Calculated properties

PbSnMgTe3 in Imm2, (100) biaxial strain, ε∥ = +3%, ε⊥ = 0
functional: HSE06
calculated direct gap Eg,dir: 1.334 eV
E_strained − E_unstrained: 16.14 meV/atom
mean in-plane stress (negative in compression): 2.546 GPa

Hg2GeTe4 in I-4, biaxial ε∥ = -3%, (100) plane
functional: HSE06
calculated direct gap Eg,dir: 0.709 eV
E_strained − E_unstrained: 7.584 meV/atom
mean in-plane stress (negative in compression): -1.260 GPa
experiment: unstrained Hg2GeTe4 (I-4): band gap = 0.4 eV (polycrystal, Goldsmid-Sharp estimate from the measured Seebeck maximum)

SiGeC2 in P3m1, under 2 GPa
functional: AM05
calculated direct gap Eg,dir: 3.162 eV

MgTiBr6 in R-3
functional: HSE06
calculated direct gap Eg,dir: 2.366 eV
reciprocal of the direction-averaged inverse hole effective mass: 0.637 mₑ
isotropic shear modulus μ (Hill approximation): 16.98 GPa
Hill Young's modulus EH: 40.59 GPa
single-crystal elastic constant C11: 38.87 GPa
single-crystal elastic constant C12: 5.95 GPa

Sn4Ge4SeSTe6 in P-1, +2.4% biaxial strain in the (001) plane, other dimensions held
functional: r2SCAN
calculated direct gap Eg,dir: 0.297 eV

CdZrSi2O7 in C2, -4.5% strain along the [100] axis, no transverse cell relaxation
functional: evGW@r²SCAN
calculated direct gap Eg,dir: 7.131 eV

C14H12N2O4 in P-1, under 3 GPa
functional: rVV10
calculated direct gap Eg,dir: 1.837 eV

Sr3CaS4 in P4/mmm
functional: DD-RSH-CAM
calculated direct gap Eg,dir: 3.995 eV

LiTiCoSn in F-43m
functional: HSE06
calculated direct gap Eg,dir: 2.133 eV
reciprocal of the direction-averaged inverse hole effective mass: 1.079 mₑ
isotropic shear modulus μ (Hill approximation): 78.89 GPa
Hill Young's modulus EH: 198.6 GPa
single-crystal elastic constant C11: 232.3 GPa
single-crystal elastic constant C12: 89.67 GPa

In4Ga2Se5S in P3m1
functional: B1WC
calculated direct gap Eg,dir: 1.252 eV

AgC2N3 (silver(I) dicyanamide) in Pnma, biaxial ε∥ = -1.2%, (100) plane
functional: HSE06
calculated direct gap Eg,dir: 5.024 eV

RbScGaF7 in Amm2, +2.4% uniaxial deformation along [001]
functional: r2SCAN
calculated direct gap Eg,dir: 5.661 eV

Hf2SnS3Se3 in P3m1
functional: HSE12s
calculated direct gap Eg,dir: 2.003 eV

CCl3F in Pnma, at 6 GPa
functional: HSE06+D3
calculated direct gap Eg,dir: 6.645 eV

cubic gallium mononitride, -2.4% uniaxial deformation along [110]
functional: HSE06@PBE
calculated direct gap Eg,dir: 2.979 eV
experiment: unstrained GaN (zincblende, F-43m): band gap = 3.3 eV (0 K, direct)

NaTlGeF6 in F-43m
functional: r²SCAN+rVV10
calculated direct gap Eg,dir: 5.674 eV